First-principles data

Calculations on the beta-gallium(III) oxide (100) surface (17.9 Å film) with LDA yield an ionization potential of 7.4 eV.
In experiments on In2O3 (Ia-3), the ionisation energy is 8.15 eV. With HSE06@PBE, we obtain for the rhombohedral indium(III) oxide (0001) surface (9.8 Å film) an ionization potential of 7.6 eV.
In the lab, SiO2 (amorphous) shows an ionisation energy of 9.4 eV. Calculations on the (0001) face of low quartz (silica) (9.1 Å film) with PBEsol yield an ionization potential of 8.4 eV.
As measured, SnS2 (2H polytype, hexagonal layered, P-3m1) has an ionisation energy of 6.44 eV (single crystal, (001) face, 300 K, XPS valence band and secondary electron cut-off). Calculations on the tin disulfide (001) surface in Fd-3m (10.6 Å film) with HSE06@PBE yield an ionization potential of 6.6 eV.
With PBEsol, we obtain for a two-dimensional structure of Ge3H (with Cl for the outermost H) an ionization potential of 5.9 eV.
With PBE, we obtain for a (110) film of InAs (about 9 Å thick) an ionization potential of 4.8 eV.
With PBE+D3(BJ), we obtain for a two-dimensional structure of HfSSe in P3m1 (2 layers) an ionization potential of 5.7 eV.
Experimentally, the (110) surface of GaAs (F-43m) has an ionisation energy of 5.5 eV (zinc blende, single crystal, (110) face, cleaved in UHV). Calculations on the gallium arsenide (110) surface (4.1 Å film) with HSE06@PBE yield an ionization potential of 5.6 eV.
Experiment gives TiO2 (P42/mnm) an ionisation energy of 8 eV ((110) face). Calculations on the rutile titanium dioxide (100) surface in P4_2/mnm (9.2 Å film) with r²SCAN yield an ionization potential of 8.1 eV.
With HSE06, we obtain for a (110) film of AgGaS2 (about 8 Å thick (on the ordered crystal's own axes)) an ionization potential of 6.7 eV.
With r2SCAN+D3(BJ), we obtain for a two-dimensional structure of BiIr2NbS8 in Pmn2_1 (1 layer) (remark: doubtful) an ionization potential of 6.1 eV.
With optB88-vdW, we obtain for a two-dimensional structure of WMoSe4 in Pmma (1 layer) an ionization potential of 5.5 eV.
Calculations on the AlBP2 (11-20) surface in P3m1 (3.5 Å film) with HSE06@PBE yield an ionization potential of 6.0 eV.
Calculations on the (100) surface of tetragonal WO3 in P4/ncc (13.2 Å film) with PBEsol yield an ionization potential of 8.6 eV.
With HSE06, we obtain for a sheet of CdI2-type MgBr2 in P-3m1 (1 layer) an ionization potential of 8.2 eV.
Calculations on a two-dimensional structure of PbSnI6 in R3 (1 layer) with rev-vdW-DF2 yield an ionization potential of 6.4 eV.
With LDA, we obtain for a slab model of the (110) surface of lead selenide (about 9 Å thick, with Sn for the outermost Pb) an ionization potential of 5.1 eV.
With r²SCAN, we obtain for a slab model of the (11-20) surface of InGaNAs (about 7 Å thick (on the ordered crystal's own axes)) an ionization potential of 4.7 eV.
With LDA, we obtain for a two-dimensional structure of ε-indium monoselenide (2 layers) an ionization potential of 5.8 eV.
Calculations on a two-dimensional structure of Sb2S2BrI with HSE06@PBE yield an ionization potential of 6.0 eV.
With PBE+D3, we obtain for the CdHgSSe (11-20) surface in R3m (8.6 Å film) an ionization potential of 5.6 eV.
With PBEsol, we obtain for a slab model of the (110) surface of calcium telluride (about 9 Å thick, with Zn for the outermost Ca) an ionization potential of 5.6 eV.
Calculations on the Mg5Se2Te3 (100) surface in C2/m (13.7 Å film) with PBEsol yield an ionization potential of 5.3 eV.
Calculations on a two-dimensional structure of Ge2Al2S5 in P-3m1 (1 layer) with r²SCAN yield an ionization potential of 5.5 eV.